BaSiN2 [I-42d] / B3PW91 / calculated smallest direct gap: 4.019 eV; vs observed: BaSiN2 (Cmce): band gap = 4.1 eV (powder, diffuse reflectance)
AlB2N3 [P3m1] / DFT (LDA) / calculated smallest direct gap: 4.198 eV
B4P2AsSb [R3m], at 12 GPa / DFT-HSE06 / calculated smallest direct gap: 2.685 eV
Sn6SiO8 [F-43m], under 2.5 GPa / DFT (LDA) / calculated smallest direct gap: 1.567 eV
LaYO3 [P-3m1], +2% uniaxial strain along [0001], other dimensions held / DFT-HSE06 / calculated smallest direct gap: 5.527 eV
PbGeO4 [I41md] / DFT-HSE06 / calculated smallest direct gap: 1.432 eV
RuTaAs [F-43m], under biaxial strain of -1.5% in the (111) plane / B3PW91 / calculated smallest direct gap: 2.156 eV
Ca6Se3O2 [C2/m], under biaxial strain of +1% in the (001) plane / GW (G0W0 from HSE06) / calculated smallest direct gap: 1.865 eV
Ca6ZrSe8 [Fm-3m], -2.4% biaxial strain in the (111) plane / HISS / calculated smallest direct gap: 2.766 eV
Hg2GeTe4 [I-4], sheared by +2.25% between the [001] and [100] axes / DFT-HSE06 / calculated smallest direct gap: 0.819 eV / energy relative to the unstrained cell: 0.951 meV/atom / shear stress: 0.406 GPa; vs observed: unstrained Hg2GeTe4 (I-4): band gap = 0.4 eV (polycrystal, Goldsmid-Sharp estimate from the measured Seebeck maximum)
Hf2N2Se [P-3m1] / DFT-HSE06 / calculated smallest direct gap: 2.820 eV
Zn2HgSe3 [C2] / r2SCANh / calculated smallest direct gap: 1.852 eV
PbScAgO4 [I-4] / DFT (LDA) / calculated smallest direct gap: 0.778 eV
KTaO3 [Pm-3m], +3.6% shear strain between [110] and [001] / TASK / calculated smallest direct gap: 3.677 eV; vs observed: unstrained KTaO3 (Pm-3m): smallest direct gap = 4.35 eV (single crystal, spectroscopic ellipsometry)
CdLiBO3 [P-1] / DFT-PBEsol / calculated smallest direct gap: 2.610 eV
CaBi2O6 [P-31m], -1% biaxial strain in the (0001) plane / DFT-HSE06 / calculated smallest direct gap: 3.291 eV / energy relative to the unstrained cell: 2.400 meV/atom / mean in-plane stress, positive in tension: -2.634 GPa